| formula | symmetry | system | experiment | theory | remark | result |
|---|---|---|---|---|---|---|
| TaMoPt8 | Cmmm | - | - | EAM (force field) | - | volume per atom 15.4 Å³/atom |
| trigonal BaSr2Ti3O9 | P-3m1, trigonal | - | - | SevenNet-0 (machine-learned potential) | - | volume per atom 12.6 Å³/atom |
| In2GaSb3 | C2/c | - | - | PET-MAD-S 1.6 (machine-learned potential) | - | Hill-averaged shear modulus GH 24.49 GPa; Hill-averaged Young's modulus 63.61 GPa; ω_max(Γ) of the simulation cell 145.0 cm-1; νH 0.298; longitudinal wave speed cL in a polycrystal 3.510 km s⁻¹; S-wave velocity of the polycrystalline material 1.881 km s⁻¹ |
| orthorhombic ordered Ta0.6Nb0.4C | Immm, orthorhombic | under biaxial strain of +2.25% in the (010) plane, other dimensions fixed | - | DFT-PBEsol | - | near-Fermi-level density of states (DOS, window half-width ≈ 0.2 eV) 0.353 states/eV per atom; strain energy 28.80 meV per atom; average in-plane stress (σxx + σyy)/2 (tensile > 0) 17.45 GPa |
| trigonal Zr4SnSe6Te4 | P3m1, trigonal | - | - | DFT (LDA) | - | near-Fermi-level density of states (DOS, window half-width ≈ 0.4 eV) 0.251 states/eV per atom |
| rhombohedral CsRb2Au3Sb2 | R-3m, rhombohedral | - | - | DFT-PBEsol | - | Im(ñ) at 193 nm 1.352 |
| hexagonal Nb4GaC3 | P63/mmc, hexagonal | - | - | DFT (LDA) | - | near-Fermi-level density of states (DOS, window half-width ≈ 0.4 eV) 0.315 states/eV per atom |
| triclinic C10CdMn2O10 | P-1, triclinic | - | - | CAM-B3LYP | - | computed band gap 6.95 eV |
| tetragonal Al2AsBi | I-42d, tetragonal | - | - | DFT-HSE06 | - | computed Eg^dir 1.322 eV |
| tetragonal CaMnAsH | P4/nmm, tetragonal | at 15 gigapascals | - | DFT-PBEsol | - | volume per atom 12.5 Å³/atom |
| C6H16Al2Cl4N2 | P-1 | +0.5% uniaxial strain along [010] | - | HISS | - | computed Eg^dir 7.963 eV |
| monoclinic CaSnCl4 | C2/m, monoclinic | - | - | DD-RSH-CAM | - | computed Eg^dir 4.980 eV |
| La5AgS8 | I-4 | -0.8% biaxial strain in the (100) plane | - | vdW-DF-C09 | - | computed Eg^dir 1.805 eV |
| tetragonal cobalt monoboride (CoB) | I41/amd, tetragonal | +1% equibiaxial strain in (001) | unstrained CoB (Pnma): volume = 7.86 Å³/atom (diffraction) | DFT-HSE06 | - | volume per atom 7.6 Å³/atom |
| monoclinic Au2Zn2F7 | C2/m, monoclinic | - | - | DFT-PBEsol | - | lowest zone-centre optic mode frequency (negative when imaginary) -35.12 cm-1 |
| trigonal Pt4Cu3AgAs8 | P-3m1, trigonal | - | - | vdW-DF2 | - | near-Fermi-level density of states (DOS, window half-width ≈ 0.4 eV) 0.407 states/eV per atom |
| CIN | R3m | - | - | r2SCAN+D3(BJ) | - | volume per atom 25.7 Å³/atom |
| orthorhombic Hg2Cd3Se4Te | Imm2, orthorhombic | -1% equibiaxial strain in (100) | - | DFT-PBEsol | - | volume per atom 29.4 Å³/atom |
| NbPtSe3Te | Cm | - | - | r2SCAN+D3(BJ) | - | volume per atom 23.4 Å³/atom |
| cubic LiTaIrAl | F-43m, cubic | - | - | optB86b-vdW | - | volume per atom 14.5 Å³/atom |
| CdSbO2Cl | C2/m | - | - | DFT-HSE06 | - | formation energy -1.14 eV per atom |
| orthorhombic CaV2Se4 | Pnma, orthorhombic | - | - | DFT-r2SCAN | doubtful: two programs disagree under PBEsol | largest local spin magnetic moment μ_spin 2.046 μB |
| monoclinic NbSnS4 | C2/m, monoclinic | - | - | r2SCAN+rVV10 | - | near-Fermi-level density of states (DOS, window half-width ≈ 0.2 eV) 0.422 states/eV per atom |
| monoclinic AuAsS4 | C2/c, monoclinic | - | - | r2SCANh | - | computed band gap 1.61 eV |